First-principles data

At the r2SCAN level, Na2Al2STeSe2 [C2] shows a lowest Γ-point phonon frequency excluding acoustic modes (imaginary reported as negative) of 58.96 cm^-1, a mean electronic dielectric constant ε∞ of 4.451 and a zero-frequency electronic refractive index (directional average) of 2.110. At the PBEsol level, BeHgSn2As4 [I-42m] shows a lowest Γ-point phonon frequency excluding acoustic modes (imaginary reported as negative) of 43.00 cm^-1. According to r2SCAN+SOC, BaPtTe [I41md] has a heat of formation of -1.24 eV per atom. At the PBEsol level, HfTaRh2 [P-1] shows a D_calc of 14.17 g/cm³, a ⟨dNN⟩ of 2.639 Å, a unit-cell parameter a of 5.278 Å, a lattice parameter b of 5.301 Å, a length of lattice vector c of 5.307 Å and a Ta–neighbour distance averaged over the 12 closest atoms of 2.934 Å. According to r2SCAN, Rb3KO2 [P-4m2] has a unit-cell parameter a of 4.716 Å, a length of lattice vector c of 6.669 Å, a D_calc of 3.666 g/cm³ and a ⟨dNN⟩ of 2.881 Å. At the r2SCAN+rVV10 level, Hg4ZnSe4Te [Imm2] shows a heat of formation of -0.30 eV per atom. At the r2SCAN level, TiOsCoGa [F-43m] shows a mean density of states in a window of roughly ±0.2 eV centred on EF of 0.200 states/eV per atom and a mean magnitude of the group velocity on the Fermi surface of 1.850 10⁵ m/s. As measured, Cu2SiS3 (Cc) has a band gap of 2.56 eV (powder). At the HSE06 level, Cu2SiS3 [Cmc21] shows a calculated band-gap energy of 2.49 eV.